{"compound": "Sc₄N₂Te₃", "space_group": "Pnma, No. 62", "system": "+3% axial strain in the [100] direction", "method": "DFT-r2SCAN", "mean atomic volume [A^3/atom]": 23}
{"compound": "Sr₃Ga₂Se₆", "space_group": "I4/mmm, No. 139", "method": "DFT-PBEsol", "mean atomic volume [A^3/atom]": 27}
{"compound": "Ba₂CdSeO₆", "space_group": "Fm3̄m, No. 225", "method": "vdW-DF-cx", "mean atomic volume [A^3/atom]": 14}
{"compound": "Ag", "space_group": "Im-3m", "system": "at 10 GPa", "experiment": "Ag (Fm-3m) at ambient pressure: volume = 17.05 Å³/atom (293 K, diffraction)", "method": "EAM (force field)", "mean atomic volume [A^3/atom]": 16}
{"compound": "B3Al4As6Sb", "space_group": "Imm2", "method": "DFT-PBEsol", "mean atomic volume [A^3/atom]": 19}
{"compound": "CaRuFeGe₂", "space_group": "I4̄m2, No. 119", "method": "PET-OMat-S (machine-learned potential)", "mean atomic volume [A^3/atom]": 18}
{"compound": "La₄N₂O₃", "space_group": "C2/m, No. 12", "method": "DFT-PBEsol", "mean atomic volume [A^3/atom]": 19}
{"compound": "Sc2Rh4Cu2B", "space_group": "I4/mmm", "method": "DFT-r2SCAN", "mean atomic volume [A^3/atom]": 14}
{"compound": "MgHfZnCd", "space_group": "I4/mmm, No. 139", "method": "PET-OMAD-S (machine-learned potential)", "mean atomic volume [A^3/atom]": 19}
{"compound": "cubic perovskite KOsO₃", "method": "SG4", "mean atomic volume [A^3/atom]": 12}
{"compound": "SnMgSe2", "space_group": "Pmmn", "method": "rev-vdW-DF2", "mean atomic volume [A^3/atom]": 28}
{"compound": "zinc metatitanate", "space_group": "Pnma, No. 62", "method": "DFT-r2SCAN", "mean atomic volume [A^3/atom]": 10}
{"compound": "IrCuHgGa", "space_group": "I-4m2", "method": "DFT-PBEsol", "mean atomic volume [A^3/atom]": 15}
{"compound": "BaSrMnZn2As2O2", "space_group": "I4mm", "method": "DFT-r2SCAN", "mean atomic volume [A^3/atom]": 19}
{"compound": "TiRu₃Al₅", "space_group": "Imm2, No. 44", "system": "at a pressure of 2.5 GPa", "method": "DFT-r2SCAN", "mean atomic volume [A^3/atom]": 16}
{"compound": "Pb₅Sn₃", "space_group": "P4/mmm, No. 123", "method": "PET-OMat-S (machine-learned potential)", "mean atomic volume [A^3/atom]": 31}
{"compound": "Ba₂CaMoO₆", "space_group": "I4/m, No. 87", "experiment": "Ba2CaMoO6 (Fm-3m): volume = 14.71 Å³/atom (diffraction)", "method": "DFT-PBEsol", "mean atomic volume [A^3/atom]": 14}
{"compound": "Ca₂LaNbO₆", "space_group": "P2₁/c, No. 14", "system": "-0.5% axial strain in the [001] direction", "method": "DFT-r2SCAN", "mean atomic volume [A^3/atom]": 14}
{"compound": "In2Al2SeS3", "space_group": "C2/m", "system": "C2/m order with 60% unlike pairs", "method": "MACE-MPA-0 (machine-learned potential)", "mean atomic volume [A^3/atom]": 28}
{"compound": "In₃Al₂N₄As", "space_group": "Imm2, No. 44", "method": "GAM", "mean atomic volume [A^3/atom]": 16}
{"compound": "Mn₄GaGe₃", "space_group": "R3, No. 146", "system": "+3.6% biaxial strain parallel to (101̄0)", "method": "MACE-MPA-0 (machine-learned potential)", "mean atomic volume [A^3/atom]": 14}
{"compound": "Ag₄TiGeS₆", "space_group": "Cm, No. 8", "system": "at a pressure of 8 GPa", "method": "PET-OMAD-S (machine-learned potential)", "mean atomic volume [A^3/atom]": 17}
{"compound": "W₂TiVO₈", "space_group": "Cmmm, No. 65", "method": "DFT-r2SCAN", "remark": "not the ground state", "mean atomic volume [A^3/atom]": 11}
{"compound": "PtZn7Ag", "space_group": "Fmm2", "method": "DFT-r2SCAN", "mean atomic volume [A^3/atom]": 14}
{"compound": "Al4N2AsSb", "space_group": "P3m1", "method": "PET-OMat-S (machine-learned potential)", "mean atomic volume [A^3/atom]": 16}
{"compound": "Ca3Ga4Si2", "space_group": "C2/m", "system": "+1% uniaxial strain along [100]", "method": "DFT-r2SCAN", "mean atomic volume [A^3/atom]": 22}
{"compound": "TaNb₂WSe₈", "space_group": "Pmm2, No. 25", "method": "GFN1-xTB (tight binding)", "mean atomic volume [A^3/atom]": 19}
{"compound": "FeRhCu₂", "space_group": "P4/mmm, No. 123", "method": "PET-OMat-S (machine-learned potential)", "mean atomic volume [A^3/atom]": 13}
{"compound": "rock-salt CdS", "space_group": "Fm-3m", "experiment": "CdS (F-43m): volume = 24.81 Å³/atom (diffraction)", "method": "DFT-PBEsol", "mean atomic volume [A^3/atom]": 20}
{"compound": "potassium cyanide", "space_group": "Cc, No. 9", "method": "DFT-PBEsol", "mean atomic volume [A^3/atom]": 22}
{"compound": "ordered GaSe₀.₅S₀.₅", "space_group": "R3m, No. 160", "system": "-1% biaxial strain parallel to (0001)", "method": "r2SCAN+D3(BJ)", "mean atomic volume [A^3/atom]": 23}
{"compound": "Ti6NO", "space_group": "R-3", "method": "DFT-HSE06", "mean atomic volume [A^3/atom]": 13}